Simulation summary

With DFT-r2SCAN, we obtain for Nb2TeSe2 [P21/m, #11] a magnetization M of 0.00 μB/atom.
Calculations on LiIO4·3H2O [P63mc, #186] with r2SCAN+rVV10 yield a magnetization M of 0.00 μB/atom.
With DFT-r2SCAN, we obtain for Li3TbAs2 (lithium terbium arsenide) [P-3m1, #164] a mass per unit volume of 5.20 g/cm³ and an E_compound − E_competing phases of -5 meV per atom.
Calculations on intermetallic Sr2Ni3Sn5 [Ibam, #72] with DFT-r2SCAN yield a V/N of 22.2 Å^3/atom.
With r2SCAN+rVV10, we obtain for chalcopyrite lithium thioindate (spin-unpolarized) a mass per unit volume of 3.44 g/cm³ and an E_coh of 3.73 eV per atom. Experimentally, LiInS2 (Pna21) has a density of 3.44 g/cm³ (single crystal, annealed, rose-coloured).
Calculations on ZnIn2SnN4 (zinc indium tin nitride) [I-42m, #121] with DFT-r2SCAN yield a ΔE_f of -0.07 eV per atom.
Calculations on Sc2GeTe4 [C2/m] with derived from r2SCAN and from the RPA on the volume (on r2SCAN's orbitals) yield a RPA-induced shrinkage of 2.2 %.
With r2SCAN+rVV10, we obtain for brucite magnesium hydroxide [P-3m1, #164] an incompressibility of 61 GPa. Measurements on Mg(OH)2 (P-3m1) find a bulk modulus of 46 GPa (Brillouin scattering).